With DFT (r2SCAN), we obtain for K2Li2AsBr [R3m] (remark: doubtful: it includes the strain energy of another functional's geometry) a formation enthalpy of -0.89 eV atom⁻¹. Calculations on C [R-3m] (started as R-3m (form 1)) with optB88-vdW yield an atomic volume of 9.0 Å^3/atom. In the lab, C (Fd-3m) shows a volume of 5.67 Å³/atom (323 K, diffraction). With PET-OMat-S (machine-learned potential), we obtain for BaTaAu4Al4 [P4mm] (remark: without LO-TO splitting) a highest phonon wavenumber at q = 0 (without LO–TO splitting) of 418 cm-1. Calculations on MgCePd [P-62m] with DFT (PBEsol) yield an atomic volume of 21.8 Å^3/atom. Measurements on it find a volume of 23.25 Å³/atom (diffraction).